Band gap, by material and method

UAu2Al (Pnma). Experiment gives 0 eV (YPd2Si type, a metal, no gap). Calculations give 0.00 eV with GGA-PBE and 0.00 eV with r²SCAN.

CsBi4Te6 (C2/m). In the lab it is 0.1 eV (approximate value) and 0.08 eV (approximate). Calculations give 0.54 eV with LAK, 0.81 eV with HSE, 0.28 eV with rVV10, 1.38 eV with PBE0, 1.48 eV with r2SCAN0, 0.41 eV with GGA-PBE, 0.26 eV with DFT-LDA and 0.36 eV with PBE+D3.

AgBr (Fm-3m). Experiment gives 2.8 eV and 2.6 eV (optical excitation energy). Calculations give 0.61 eV with PBE+rVV10L, 1.25 eV with r2SCAN+D4, 0.95 eV with GGA-PBE, 0.50 eV with GGA-PBEsol and 0.37 eV with DFT-LDA.

half-Heusler TaFeSb. Measurements give 0.53 eV (room-temperature FTIR reflectance). Calculations give 1.59 eV with HSE, 1.08 eV with r²SCAN, 0.83 eV with DFT-LDA, 0.78 eV with GW (G0W0 from LDA), 0.86 eV with GGA-PBEsol, 2.31 eV with PBE0, 0.66 eV with GW (G0W0 from PBEsol) and 0.58 eV with GW (G0W0 from PBE).